Q: What does HSEsol give for O2Te (No. 15)?
A: The computed direct gap Eg,dir is 4.340 eV.
Experiment gives O2Te (alpha-O2Te (paratellurite), P41212) a smallest direct gap of 3.79 eV (powder, diffuse reflectance spectroscopy).

Q: What does evGW0@PBEsol give for TeZn?
A: The computed direct gap Eg,dir is 2.326 eV.
In the lab, it shows a band gap of 2.39 eV (2 K).

Q: What does HSE06 hybrid DFT give for Cd2HgSeTe2 (Imm2)?
A: The computed direct gap Eg,dir is 0.849 eV.

Task: estimate the HSE06+D3(BJ) result for Bi3SbSe2Te4 (R3m) (+1.5% uniaxial strain along [1-100]).
Answer: computed direct gap Eg,dir 0.595 eV, E_strained − E_unstrained 1.235 meV atom⁻¹ and σ_uniaxial (tensile > 0) 0.888 GPa

Q: What does DFT (PBEsol) give for BiO3Sb (No. 33) (ε = +3% along [100], all other strain components zero)?
A: The computed direct gap Eg,dir is 2.288 eV.

Q: What does evGW0@r2SCAN give for CaO8Zn7 (No. 156)?
A: The computed direct gap Eg,dir is 3.019 eV.

Q: What does HSE06 hybrid DFT give for Br4K2NaRb (No. 10)?
A: The computed direct gap Eg,dir is 5.329 eV.

Q: What does HSEsol give for PSe4Y (No. 2)?
A: The computed direct gap Eg,dir is 2.201 eV.